First-principles data

Compound & Symmetry & Case & Functional & Remark & Result & lab value \\
\hline
face-centered cubic hafnium metal & - & - & DFT (PBEsol) & - & elastic stiffness coefficient c$_{44}$ 68.06 GPa; ν$_H$ 0.308; polycrystalline longitudinal sound velocity 3.542 km/s; transverse acoustic velocity v$_T$ in polycrystalline form 1.865 km/s; Debye temperature from elastic wave velocities 223.3 K & Hf (P63/mmc): Poisson's ratio = 0.28 (polycrystal average from elastic constants), longitudinal speed of sound = 3840 m/s (polycrystal), Debye temperature = 252 K (99.96% purity); Hf (hcp, P63/mmc): transverse speed of sound = 2000 m/s, or 2 km/s \\
alpha-titanium & P6$_3$/mmc & - & DFT (PBEsol) & - & a-axis lattice constant 2.896 Å; lattice constant c 4.578 Å; volumetric mass density 4.781 g/cm^3; mean nearest-neighbour (NN) spacing 2.834 Å; minimum distance from Ti to its nearest neighbors 2.834 Å; distance from titanium to the furthest atom in its first coordination sphere 2.896 Å & a = 2.95, c = 4.681 Å (α (hcp), XRD), density = 4.5 g/cm³ (wire) \\
MgLi2O2 & P-3m1 & - & PBE+D4 & without LO-TO splitting & top zone-centre optical mode 609 cm⁻¹ & - \\
lead bromide chloride (PbBrCl) & P4/nmm & - & DFT (PBEsol) & - & lowest optical-branch frequency at the BZ center (negative for an imaginary mode) -61.99 cm⁻¹ & - \\
L12 LaPd$_3$ & - & - & DFT (PBEsol) & - & a-axis lattice constant 4.151 Å; volumetric mass density 10.64 g/cm^3; mean nearest-neighbour (NN) spacing 2.935 Å & a = 4.226 Å (295 K) \\
Pt2CuAl & I-4m2 & - & DFT (PBEsol) & - & elastic stiffness coefficient c$_{33}$ 287.0 GPa; elastic stiffness coefficient c$_{44}$ 41.09 GPa; Drude plasma energy ħω_p averaged over directions 5.736 eV; unscreened plasma energy in the basal plane 4.794 eV; Drude plasma energy ħω_p along the c axis 7.263 eV; directionally averaged resistivity–mean free path product 10.63 10⁻¹⁶ Ω m² & - \\
CsCl-type TaMo & - & - & DFT (r2SCAN) & doubtful & Fermi-surface average of v$_F$ 7.630 10⁵ m/s & - \\
scandium zinc antimonide (ScZnSb) & F$\bar{4}$3m & - & DFT (PBEsol) & - & lowest optical-branch frequency at the BZ center (negative for an imaginary mode) 127.4 cm⁻¹ & - \\
intermetallic LaSnPb$_2$ & P4/mmm & - & WC & - & formation energy -0.5 eV per atom & - \\
rock-salt BaS & Fm-3m & +2.4% biaxial strain in the (001) plane & DFT (PBEsol) & - & computed band gap 2.0 eV & unstrained BaS (Fm-3m): band gap = 3.78 eV \\
rock-salt CdS & Fm-3m & - & hybrid DFT (HSE06) & - & computed band gap 0.8 eV & CdS (phase not stated): band gap = 2.4 eV (bulk crystal) \\
indium gallium antimonide (InGa$_2$Sb$_3$) & I$\bar{4}$m2 & - & PBE+D3(BJ) & - & computed band gap 0.0 eV & - \\